Calculated properties

Rh₄Fe (I4/mmm) was studied in DFT-PBEsol, where its magnetic moment equals 0.52 μB/atom.
Within DFT-PBEsol, the (001) surface of CaMgIn (Pnma) (17.5 Å film) is found to have a surface energy γ of 0.86 J/m^2.
Within r2SCAN+rVV10, a neutral Ge vacancy in Ti4AlGeC2 (P-6m2) (32-atom cell, from the pure elements) (remark: doubtful: it includes the strain energy of another functional's geometry) is found to have an E_f of 2.42 eV.
Within DFT (r2SCAN), ScNiSn (Pnma) is found to have a unit-cell edge length a of 6.673 Å, a b of 4.347 Å, a lattice constant c of 7.442 Å, a ρ of 6.842 g/cm^3, an average nearest-neighbour interatomic distance of 2.636 Å and a smallest interatomic separation of 2.516 Å. As measured, it has a = 6.637 Å (X-ray diffraction, on the paper's own axes).
Within hybrid DFT (HSE06), a neutral O vacancy in Ba2ZnO2Cl2 (C2/m) (28-atom cell, from the pure elements) is found to have an E_f of 4.31 eV.
Within DFT (r2SCAN), Pt2NiAgAl6 (P3m1) is found to have an enthalpy of formation of -0.70 eV/atom.
KH₄MnO₂Cl₃ (P1̄) was studied in r2SCAN0, where its calculated max. energy gap near EF equals 6.201 eV, its calculated energy separation between the highest filled and lowest empty states equals 6.201 eV and its largest local spin magnetic moment μ_spin equals 4.620 μB.
Within DFT (r2SCAN), PdAu₆In₂(001) (C2/m) (8.0 Å film) is found to have a DOS within ~0.2 eV of EF of 0.348 states/eV per atom.
Within hybrid DFT (HSE06), Cd_Ag in Cs₃K₂AgSb₂ (R3̄m) (1 in 4) (remark: doubtful) is found to have a net spin magnetization integrated over the cell of 1 μB.
A 2D slab of HfZr₃S₈ (P2/m) (1 layer) was studied in HSE06+D3(BJ) (remark: doubtful), where its electron effective mass m* equals 0.50 mₑ.
Mn_Ru in NaBa₃Ru₂O₉ (P6₃/mmc) (1 in 4) was studied in vdW-DF2 (remark: not the ground state; doubtful: it includes the strain energy of another functional's geometry), where its substitutional energy equals -2.55 eV.
CoPt₄Cu₃ (P1) was studied in DFT-PBEsol, where its unit-cell edge length a equals 2.719 Å, its b equals 4.698 Å, its lattice constant c equals 8.949 Å, its ρ equals 16.27 g/cm^3, its average nearest-neighbour interatomic distance equals 2.520 Å and its average distance from Pt to its 12 nearest neighbors equals 2.724 Å.
Within DFT-PBEsol, a (001) film of WAl (about 12 Å thick ({100} on the underlying cubic axes), with Cu for the outermost Al) is found to have a DOS within ~0.2 eV of EF of 1.006 states/eV per atom.
Zr substituting for Y in Y2Pt3Cu (P63/mmc) (1 in 12) was studied in hybrid DFT (HSE06), where its DOS within ~0.4 eV of EF equals 0.333 states/eV per atom.
Within SOGGA, the (001) surface of HfTaGe (I4/mmm) (14.6 Å film) (remark: doubtful: it includes the strain energy of another functional's geometry) is found to have a surface energy γ of 1.98 J/m^2.
LaPdSi₂ (Cmcm) was studied in DFT-PBEsol, where its enthalpy of formation equals -0.93 eV/atom.